First-principles data

4H-germanium (P6$_3$/mmc), initially P63/mmc by Tersoff (force field) => C$_{44}$ 53.63 GPa, polycrystalline Poisson's ratio ν (Hill average) 0.195, estimated Vickers hardness (empirical correlation) 8.768 GPa, v$_L$ (polycrystal) 5.361 km/s, transverse sound velocity v$_t$ of the polycrystalline aggregate 3.301 km/s, Debye temperature from elastic constants 383.4 K; vs expt.: Ge (Fd-3m): longitudinal speed of sound 5.5 km/s (single crystal), transverse speed of sound 3.1 km/s (293 K), Debye temperature 375 K (0 K, from elastic constants); Ge (cubic, Fd-3m): Poisson's ratio 0.278; Ge (diamond, Fd-3m): Vickers hardness 780 kgf/mm²
alpha-LiGaO2 (R-3m), -0.5% uniaxial strain along [0001] by GW (G0W0 from PBE) => theoretical E$_g$ 6.13 eV; vs expt.: unstrained LiGaO2 (Pna21): band gap 5.6 eV (powder, optical band gap)
NbWMo$_2$Si$_8$ (I$\bar{4}$m2) by DFT (PBEsol) => density of states within about 0.4 eV of the Fermi energy 0.245 states/eV per atom
TiSn2HfO8 (P-1) by DFT (PBEsol) => formation energy -2.54 eV per atom
In$_4$Bi$_3$Sb (P$\bar{4}$3m) by SevenNet-l3i5 (machine-learned potential) => polycrystalline shear modulus in the Voigt-Reuss-Hill approximation 10.79 GPa, aggregate Young's modulus Y (VRH) 29.78 GPa, C$_{11}$ 51.35 GPa, C$_{12}$ 36.31 GPa, C$_{44}$ 13.74 GPa, polycrystalline Poisson's ratio ν (Hill average) 0.380
RbCdScN2 (P-4m2), on the lattice of RbMgScN2 by DFT (PBE) => ⟨d$_{NN}$⟩ 2.379 Å, mean distance between the cadmium site and the 4 closest atoms 2.221 Å
lithium hydride (Fm$\bar{3}$m), under uniaxial strain of +3% in the [110] direction by PBE+D3(BJ) => wavenumber of the lowest-lying optical phonon at the Brillouin zone centre (negative if imaginary) 619.6 1/cm
B$_2$NP (R3m), +3% biaxial strain parallel to (0001), zero out-of-plane strain by GFN1-xTB (tight binding) => elastic strain energy 24.51 meV/atom, average in-plane normal stress (+ tensile, − compressive) 14.21 GPa
ordered MgSe$_{0.75}$Te$_{0.25}$ (Cm) by PBEsol+D3(BJ) (remark: doubtful: it includes the strain energy of another functional's geometry) => formation energy -1.05 eV per atom
ordered GeS$_{0.125}$Se$_{0.875}$ (Pm) by rev-vdW-DF2 => a-axis lattice constant 4.392 Å, b 7.728 Å, c 10.98 Å, density 5.195 g cm⁻³, ⟨d$_{NN}$⟩ 2.557 Å, interaxial angle β in the conventional cell 90.19 °
WVO$_4$ (Cmmm) by DFT (PBE) => density of states within about 0.2 eV of the Fermi energy 0.442 states/eV per atom, DOS spin polarization near E$_F$ 59.05 %
CaMg2Sb2 (P-3m1) by LDA (VWN) => electron band mass 0.29 m_e
SnGeSe2, sheet, +3.6% biaxial strain in its plane by rev-vdW-DF2 => theoretical direct band gap 1.349 eV
AgInCuSn (Pm) by PET-OMAD-S (machine-learned potential) => polycrystalline shear modulus in the Voigt-Reuss-Hill approximation 12.68 GPa, aggregate Young's modulus Y (VRH) 35.82 GPa, polycrystalline Poisson's ratio ν (Hill average) 0.412, v$_L$ (polycrystal) 3.133 km/s, transverse sound velocity v$_t$ of the polycrystalline aggregate 1.212 km/s, Debye temperature from elastic constants 152.1 K
SrGe$_2$O$_5$ (P$\bar{1}$) by DFT (PBEsol) => formation energy -2.18 eV per atom
ordered Ge$_{1.5}$Si$_{1.5}$N$_4$ (Pm), -1.5% isotropic strain within the (100) plane by DFT (PBEsol) (remark: doubtful) => hole conductivity effective mass (directional harmonic mean) 9.033 m_e
Fe$_2$TaNbO$_8$ (Imm2) by r2SCAN meta-GGA => net magnetization 0.00 μB/atom
TiAlO3 (R3c) by MS2 (remark: doubtful: it includes the strain energy of another functional's geometry) => formation energy -3.04 eV per atom
Si$_2$CN$_4$ (Aea2), -2.4% isotropic strain within the (001) plane by DFT (PBEsol) => theoretical E$_g$ 4.32 eV
Bi$_2$MnFeO$_6$ (P4/mmm), at a pressure of 4 GPa by DFT (PBE) => a-axis lattice constant 3.832 Å, c 7.750 Å, density 9.116 g cm⁻³, ⟨d$_{NN}$⟩ 2.074 Å, min. Mn–1NN distance 1.916 Å, distance from Mn to its farthest first-shell neighbor 1.917 Å
aluminum phosphide (P6$_3$/mmc), at a pressure of 2 GPa by rev-vdW-DF2 => V/N 22.7 Å3/atom
InScAl2N4 (Cm) by vdW-DF2 => hole conductivity effective mass (directional harmonic mean) 1.367 m_e
ordered GeS$_{0.5}$Se$_{0.5}$ (Pmn2$_1$) by HSE06@PBE => theoretical E$_g$ 1.34 eV; vs expt.: GeS0.5Se0.5 (alloy, Pnma): band gap 1.28 eV (optical absorption)
L10 iron platinum (P4/mmm) by DFT (PBEsol) => density of states within about 0.2 eV of the Fermi energy 0.678 states/eV per atom, Fermi-surface average of v$_F$ 5.008 10⁵ m/s, DOS spin polarization near E$_F$ -42.70 %, maximum local spin moment 3.006 μ_B; vs expt.: ordered moment 2.8 μB (for Fe, by neutron diffraction, on a bulk sample)
Co$_2$PtNi$_2$ (R$\bar{3}$m), +1.6% biaxial strain parallel to (0001), zero out-of-plane strain by PET-OMat-S (machine-learned potential) => elastic strain energy 9.343 meV/atom, average in-plane normal stress (+ tensile, − compressive) 7.470 GPa
Zr$_2$WMoN$_4$ (Cm), -0.5% isotropic strain within the (001) plane by r2SCAN meta-GGA => a-axis lattice constant 12.64 Å, b 2.976 Å, c 5.123 Å, density 9.714 g cm⁻³, ⟨d$_{NN}$⟩ 2.200 Å, min. Zr–1NN distance 2.237 Å
ordered Si$_{0.75}$Sn$_{0.25}$ (P3m1), at a pressure of 1.5 GPa by r2SCAN meta-GGA => theoretical E$_g$ 0.00 eV
NbRu$_3$O$_8$ (Cmmm), under uniaxial strain of -4.5% in the [100] direction, other dimensions fixed by DFT-LDA => density of states within about 0.4 eV of the Fermi energy 0.506 states/eV per atom
MoCrSe6 (Fm-3m) by DFT-LDA => net magnetization 0.19 μB/atom
lithium indium telluride (P3m1), +1.5% isotropic strain within the (0001) plane by PET-MAD-S 1.6 (machine-learned potential) => V/N 33.5 Å3/atom
ordered Ga$_{0.75}$Al$_{0.25}$N (Pm) by DFT (PBEsol) => V/N 11.1 Å3/atom
Li$_2$Mn$_3$GaO$_8$ (R$\bar{3}$m), at a pressure of 12 GPa by r2SCAN meta-GGA => ΔV/V$_0$ -6.580 %